DFT results

tetragonal Cu$_2$Ag$_2$Co (I4/mmm), (001) plane strained biaxially by -1% by r2SCAN → mean atomic volume 13.8 Å³/atom
BaIrIn2 (Cmcm) by r2SCAN → mean atomic volume 26.3 Å³/atom [lab value: volume 25.71 Å³/atom (diffraction)]
trigonal Ga$_2$PSb (P3m1), P3m1 atomic arrangement with 38% mixed pairs by SevenNet-0 (machine-learned potential) → mean atomic volume 24.9 Å³/atom
trigonal Ta$_4$Sb$_2$AsP (P$\bar{3}$m1) by r2SCAN → mean atomic volume 19.4 Å³/atom
MnCo2In (Fm-3m) by HSE12 (remark: doubtful) → mean atomic volume 15.8 Å³/atom
cubic ZrPbSe$_3$ (Pm$\bar{3}$m) by HSE06 → mean atomic volume 28.0 Å³/atom
monoclinic SnZn$_2$Cu$_4$GeSe$_8$ (C2), at 0.5 gigapascals by PBEsol → mean atomic volume 21.9 Å³/atom
tetragonal AgZr$_2$Hf (P4/mmm), (110) plane strained biaxially by -2% by OFR2 → mean atomic volume 20.5 Å³/atom
V2IrRh (Cmmm) by PET-MAD-S 1.6 (machine-learned potential) → mean atomic volume 13.5 Å³/atom
orthorhombic CuCr$_3$ (Cmmm) by PBEsol → mean atomic volume 11.2 Å³/atom
orthorhombic Zn$_4$Ag$_3$CuLi (Imm2) by GAM → mean atomic volume 16.2 Å³/atom
ScCoGeC (Pmc21) by r2SCAN → mean atomic volume 14.2 Å³/atom